Computed values

r²SCAN gives neutral V_Ni (site 1 of 2) in Mg₅CuNi₂O₈ (P4/mmm, no. 123) (32-atom supercell) an average outward displacement of the defect's nearest neighbors of 0.196 Å and a largest displacement of a host atom of 0.211 Å. HSE06 gives a neutral K vacancy in K2HfPoO6 (Fm-3m) (30-atom cell, from the pure elements) (remark: doubtful: it includes the strain energy of another functional's geometry) an energy of formation of 5.6 eV. PBEsol predicts that the (010) surface of ScIn2N3 (Immm) (9.3 Å film) has an IP of 4.2 eV. HSE06 gives Sc₆CuTe₂ (P6̄2m, no. 189) an elastic stiffness constant C33 of 120.2 GPa, an elastic stiffness constant C44 of 61.22 GPa, a Voigt-Reuss-Hill Poisson ratio ν_VRH of 0.231, a longitudinal wave velocity of the polycrystalline aggregate of 5.363 km/s, a transverse wave speed cT in a polycrystalline solid of 3.172 km/s and a Debye temperature from elastic wave velocities of 373.6 K. LDA gives Ge₄SeTe₂S (Cm, no. 8) (remark: doubtful: the gap is so narrow that the bands may be inverted) a direction-averaged hole mass mh (harmonic mean) of 0.143 m0. r²SCAN gives InGa₄AlSb₆ (Cm, no. 8) a unit-cell edge length a of 7.576 Å, a lattice constant b of 13.13 Å and a cell parameter along the c axis of 7.216 Å. MACE-MPA-0 (machine-learned potential) predicts that AlIn₂GaN₄ (I4̄, no. 82) has a Hill shear modulus of 67.54 GPa, an E_VRH of 174.0 GPa, an excess enthalpy over a mechanical mixture of I4̄2m In₃GaN₄ and I4̄2m Al₃GaN₄ of 2.783 meV/atom, a Voigt-Reuss-Hill Poisson ratio ν_VRH of 0.288, a Vickers hardness predicted by an empirical model of 10.20 GPa and a longitudinal wave velocity of the polycrystalline aggregate of 6.164 km/s. r²SCAN predicts that CsNO2 (P3121) has a unit-cell edge length a of 5.934 Å and a cell parameter along the c axis of 7.898 Å. When it is measured, a = 5.867, c = 7.83 Å (neutron powder diffraction). HSE06 gives Ta₄AuSiC₂ (P6̄m2, no. 187) a density of states N(E) averaged over approximately EF ± 0.4 eV of 0.321 states/eV per atom. rVV10 predicts that USb₂O₆ (C2/m, no. 12) (remark: doubtful: the result may have an error that comes from the set-up or the analysis) has a CBM effective mass of 9.16 m0. PBEsol predicts that Bi_Sr (6-fold site) in Sr₃SiO₅ (P4/ncc, no. 130) (1 in every 12 substituted) has a total spin moment per cell of 1 μB and a largest single-site spin moment (m_max) of 0.199 μB. MS1 predicts that a SrScSn(1 0 0) slab (P4/nmm, no. 129) (9.5 Å thin film) (remark: doubtful: it includes the strain energy of another functional's geometry) has a surface energy σ of 0.9 J/m². r²SCAN predicts that Si_C in MoMnGaC (P6₃mc, no. 186) (1 in every 8 substituted) has a substitutional energy of 2.0 eV. HSE06 predicts that neutral V_Ir in TaIrCo₄ (F4̄3m, no. 216) (supercell size: 24 atoms, reference: pure elements) (remark: doubtful: it includes the strain energy of another functional's geometry) has an energy of formation of 2.9 eV. PBEsol predicts that Be8Se5O3 (Cm) has a CBM effective mass of 0.41 m0. PBEsol predicts that a CaAg₂ZnF₈(0 1 0) slab (C2/m, no. 12) (6.9 Å thin film) has an EA of 7.6 eV. vdW-DF3-opt2 gives a two-dimensional structure of ZrSSe (P2/m, no. 10) (1-layer) an EA of 5.5 eV. MGGAC gives SbAsP₆ (R3, no. 146) a direction-averaged hole mass mh (harmonic mean) of 1.536 m0. r²SCAN gives Ba_Ta in TaB₂ (P3̄m1, no. 164) (1 in every 18 substituted) a density of states N(E) averaged over approximately EF ± 0.4 eV of 0.291 states/eV per atom. r²SCAN predicts that Ga₅Al₇ (C2/m, no. 12) has a unit-cell edge length a of 14.74 Å, a lattice constant b of 2.834 Å and a cell parameter along the c axis of 10.76 Å. SevenNet-0 (machine-learned potential) gives a Cu₃InSe₄(1 0 0) slab (I4̄2m, no. 121) (11.2 Å thin film) a surface energy σ of 0.5 J/m². revTPSS gives Al₄B₄N₇P (Pm, no. 6) (remark: doubtful: it includes the strain energy of another functional's geometry) a ΔEf of -0.7 eV atom⁻¹. PBEsol+D3(BJ) gives a BaAg₂Ge₂(1 0 0) slab (I4/mmm, no. 139) (4.6 Å thin film) a work function Φ of 3.4 eV. PET-MAD-S 1.6 (machine-learned potential) predicts that neutral V_Ba (next to 3 Ag) in Ba₈AuAg₃ (R3̄m, no. 166) (supercell size: 24 atoms, reference: pure elements) has an energy of formation of 1.4 eV. PBEsol predicts that Sn4C2PSe (Amm2) has a unit-cell edge length a of 12.66 Å, a lattice constant b of 3.614 Å, a cell parameter along the c axis of 6.250 Å, a density of 7.068 g/cm³, a ⟨dNN⟩ of 2.525 Å and a P–neighbour distance averaged over the 6 closest atoms of 2.710 Å. OFR2 predicts that Zn₂AlIn₂MnS₈ (C2/m, no. 12) has a density of states N(E) averaged over approximately EF ± 0.4 eV of 0.136 states/eV per atom, a spin polarization P close to the Fermi level of 98.88 % and a largest single-site spin moment (m_max) of 3.786 μB. PBEsol gives a thin film exposing the (101̄0) face of Y₃Sb₂Te (approx. thickness: 11 Å, orientation: {211} (parent cubic basis), substitution: Lu for outermost Y) a work function Φ of 4.1 eV. r²SCAN gives a neutral Au-on-Ta antisite in TaAu4 (C2/m) (30-atom cell) a density of states N(E) averaged over approximately EF ± 0.4 eV of 0.474 states/eV per atom. r²SCAN predicts that Sr₄MgZn₃ (I4/mmm, no. 139) has a calculated energy gap of 0.0 eV. r2SCAN+rVV10 predicts that S_P in AsP (R3̄m, no. 166) (1 in every 26 substituted) has a substitutional energy of 0.9 eV. HSEsol+SOC gives Mg₃Sc₂Co₂ (P2/m, no. 10) a density of states N(E) averaged over approximately EF ± 0.4 eV of 0.405 states/eV per atom. HSE06 gives LiHTe (Pmc21) a calculated minimum vertical band gap of 2.841 eV.